Calculated properties

With PET-OMat-S (machine-learned potential), we obtain for GeSi7 (R3) a volume per atom of 18.8 Å³ per atom.
With r2SCAN+D4, we obtain for InGaS2 (R3m) (-2% biaxial strain in the (0001) plane) an E$_{strain}$ of 7.850 meV/atom and a mean in-plane stress (negative in compression) of -2.667 GPa.
Calculations on SrAl2O4 (C2) (+1.5% biaxial strain in the (010) plane) with PBEsol yield an E$_{strain}$ of 2.558 meV/atom and a mean in-plane stress (negative in compression) of 1.970 GPa.
With MACE-MPA-0 (machine-learned potential), we obtain for PdAu2InSb (P3m1) (remark: doubtful: it relaxed to a cell whose proportions differ from the given one's by over 8%) a minimum optical phonon frequency ω$_{min}$ at the Γ point (imaginary modes negative) of 54.82 1/cm.
With r2SCAN, we obtain for Rh$_{4}$ScMg (F$\bar{4}$3m) a N(E) within ~0.2 eV of E$_{F}$ of 0.706 states/eV per atom, a direction-averaged ω$_{p}$ of 4.731 eV and a ρ × λ (directional average) of 10.96 10⁻¹⁶ Ω m².
With rev-vdW-DF2, we obtain for PdCaTe (P$\bar{6}$m2) (lattice parameters set to SrPdTe values) a N(E) within ~0.2 eV of E$_{F}$ of 0.239 states/eV per atom and a Fermi-surface average of v$_{F}$ of 4.021 10⁵ m/s.
Calculations on Ru$_{3}$Nb (P6$_{3}$/mmc) with r2SCAN yield a ΔE$_{f}$ of -0.14 eV/atom.
With PBEsol, we obtain for Rb$_{4}$SSe (P4/mmm) (biaxially strained by +1% in the (001) plane, cell otherwise fixed) an E$_{strain}$ of 0.857 meV/atom and a mean in-plane stress (negative in compression) of 0.375 GPa.
Measurements on RhNb3 (Pm-3n) find a volume of 16.73 Å³/atom (diffraction). Calculations on Cr3Si-type RhNb$_{3}$ with SCAN+rVV10 yield a volume per atom of 16.8 Å³ per atom.
With HSE06, we obtain for Au4Al2Sn3BiSb2 (I-42m) a volume per atom of 24.4 Å³ per atom.
Calculations on Nb3Pd (P4/mmm) with r2SCAN yield a Fermi-surface average of v$_{F}$ of 3.858 10⁵ m/s, a direction-averaged ω$_{p}$ of 5.577 eV, an intraband plasma frequency ω$_{p}$ (E ∥ ab) of 5.588 eV, an unscreened plasma frequency along c of 5.553 eV, a ρ × λ (directional average) of 8.148 10⁻¹⁶ Ω m² and a bulk resistivity × MFP, basal plane of 8.161 10⁻¹⁶ Ω m².
Calculations on SnGe$_{2}$SiO$_{8}$ (Cmmm) with TM yield a directionally averaged hole effective mass (harmonic mean) of 1.395 m_e.